DFT results

| compound | symmetry | system | theory | remark | result | observed |
|---|---|---|---|---|---|---|
| W3Mo | Fm-3m | - | G0W0 from r2SCAN | - | lifetime of electrons at 2 eV by G0W0 14.8 fs; inelastic mean free path of electrons at 2 eV by G0W0 8.7 nm; inelastic mean free path of electrons at 5 eV by G0W0 1.9 nm; lifetime of holes at 2 eV by G0W0 17.2 fs; inelastic mean free path of holes at 2 eV by G0W0 9.4 nm | - |
| V2Mo | #164 | NSP calculation | r²SCAN | - | density 7.82 g/cm³; cohesive energy 5.09 eV/atom; states at Fermi level 1.061 per eV per atom | - |
| CuAlTe2 | I-42d | carriers: holes | PBEsol, with HSE06's band energies | - | acoustic phonons' share of the holes' resistance, to the nearest 5% 5 %; holes' density-of-states mass on HSE06's bands 0.52 mₑ | - |
| Tc5Si3 | P4/mmm | (104) surface | r²SCAN | - | work function 4.8 eV | - |
| CsGeH3 | #11 | - | r2SCAN+rVV10 | - | density 3.32 g/cm³; energy above competing phases -83 meV/atom; cohesive energy 2.59 eV/atom | - |
| ZnTiMoO6 | #146 | gap: own, wavelength: 532, thickness: 500 | r2SCAN with independent particles and r2SCANh's gap, where absorption reaches 1 per μm | by direct transitions alone, 0.04 eV above the indirect gap | photon energy at which absorption reaches 1 per μm 4.22 eV | - |
| PbLa4SnS8 | #82 | carriers: electrons | HSE | - | least vertical distance from the electrons' band to the next, near its edge, in HSE06 0.57 eV; least vertical distance from the electrons' band to the next, near its edge, in HSE06, up to 5 eV 0.57 eV | - |
| Pb4Te2SeS | #166 | temperature: 300, bands: hse06, carriers: electrons, doping: 19 | phonons at Γ and the response to a field (r2SCAN+rVV10) | - | static permittivity, as AMSET was given it 314.5; polar phonon's effective energy 18 meV | - |
| NbTcGa2Al8 | #149 | spin-orbit: if heavy | phonons alone in r2SCAN, at 300 K | - | phonon-limited resistivity at 300 K 18.90 μΩ cm; mean free path of electrons at 300 K in r2SCAN, with any correction for spin-orbit coupling 16.0 nm | - |
| NaMgN | R3m | (0001) surface | r2SCAN+rVV10 | may be polar | surface energy 0.6 J/m2 | - |
| MgWO4 (magnesium wolframate) | #2 | - | r²SCAN | - | volume 17 Å³/atom | MgWO4 (P2/c): volume 10.98 Å³/atom (diffraction) |
| PbSi2O6 | #15 | - | r²SCAN | - | electronic permittivity by r2SCAN 3.45 | - |